Calculated properties

orthorhombic Y$_{4}$C$_{5}$ [Pbam, orthorhombic] by DFT (r2SCAN) (remark: In frozen waves, with the same functional and other k-points, the mode nearest to the one at 155i cm⁻¹ lies at 142i, so that frequency is doubtful; In frozen waves, with the same functional and other k-points, the mode nearest to the one at 125i cm⁻¹ lies at 142i, so that frequency is doubtful) → bulk modulus of elasticity 104 GPa
cubic GaMo$_{4}$S$_{8}$ by DFT (r2SCAN) (remark: In frozen waves, with the same functional and other k-points, the mode nearest to the one at 175 cm⁻¹ lies at 199, so that frequency is doubtful; In frozen waves, with the same functional and other k-points, the mode nearest to the one at 181 cm⁻¹ lies at 199, so that frequency is doubtful) → bulk modulus of elasticity 97 GPa
CuRu2(P2O7)2 [P-1] by DFT (r2SCAN) → bulk modulus of elasticity 64 GPa
Sr4Al6O12(SO4) [I-43m] by DFT (r2SCAN) → bulk modulus of elasticity 91 GPa
cubic calcium titanium oxide by DFT (r2SCAN) → bulk modulus of elasticity 195 GPa; vs observed: CaTiO3 (Pnma): bulk modulus = 171 GPa (high-pressure diffraction)
orthorhombic Si$_{2}$(CN$_{2}$)N$_{2}$ [Aea2, orthorhombic] by DFT (r2SCAN) → bulk modulus of elasticity 108 GPa
tetragonal SRO [I4/mcm, tetragonal] by DFT (r2SCAN) → bulk modulus of elasticity 189 GPa; vs observed: SrRuO3 (Pnma): bulk modulus = 171.5 GPa (polycrystal, speeds of sound)
orthorhombic ZnCrVO$_{4}$ [Imma, orthorhombic] by r2SCAN+U (remark: In frozen waves, with the same functional and other k-points, the mode nearest to the one at 1098i cm⁻¹ lies at 881i, so that frequency is doubtful) → bulk modulus of elasticity 194 GPa
Sr4Al6WO16 [I-43m] by DFT (r2SCAN) → bulk modulus of elasticity 86 GPa
orthorhombic BiMg$_{2}$O$_{2}$(AsO$_{4}$) [Cmcm, orthorhombic] by DFT (r2SCAN) → bulk modulus of elasticity 86 GPa
Sr3W2O9 [R-3c] by DFT (r2SCAN) → bulk modulus of elasticity 83 GPa
perovskite SrTaO2N [I4/mcm] by DFT (r2SCAN) (remark: In frozen waves, with the same functional and other k-points, the mode nearest to the one at 62i cm⁻¹ lies at 44i, so that frequency is doubtful) → bulk modulus of elasticity 192 GPa
tetragonal Ba$_{3}$BN$_{3}$ [P4/mmm, tetragonal] by DFT (r2SCAN) → bulk modulus of elasticity 61 GPa
Cr2AlC [R-3m] by DFT (r2SCAN) → bulk modulus of elasticity 136 GPa; vs observed: Cr2AlC (P63/mmc): bulk modulus = 138 GPa (sound velocities)
cubic GaMo$_{4}$Te$_{4}$Se$_{4}$ [F$\bar{4}$3m, cubic] by DFT (r2SCAN) → bulk modulus of elasticity 65 GPa
tetragonal Sr$_{3}$TiO$_{5}$ [I4/mcm, tetragonal] by DFT (r2SCAN) → bulk modulus of elasticity 83 GPa
Cu2Sb-type MnAlGe [P4/nmm] by DFT (r2SCAN) → bulk modulus of elasticity 109 GPa
BiTa2O6F [Imma] by DFT (r2SCAN) → bulk modulus of elasticity 144 GPa
triclinic titanium sesquioxide (Ti$_{2}$O$_{3}$) [P$\bar{1}$, triclinic] by r2SCAN+U → bulk modulus of elasticity 169 GPa; vs observed: Ti2O3 (R-3c): bulk modulus = 207.6 GPa (adiabatic)
monoclinic Ga$_{2}$Se$_{5}$ [C2/m, monoclinic] by r2SCAN+rVV10 → bulk modulus of elasticity 21 GPa
cubic Co$_{21}$B$_{6}$Sb$_{2}$ [Fm$\bar{3}$m, cubic] by DFT (r2SCAN) → bulk modulus of elasticity 209 GPa
tetragonal BST50 (BaSrTi$_{2}$O$_{6}$) [P4/mmm, tetragonal] by DFT (r2SCAN) → bulk modulus of elasticity 185 GPa
Ti3WN4 [Pm-3m] by DFT (r2SCAN) → bulk modulus of elasticity 320 GPa
MgCo6Ge6 [P6/mmm] by DFT (r2SCAN) → bulk modulus of elasticity 173 GPa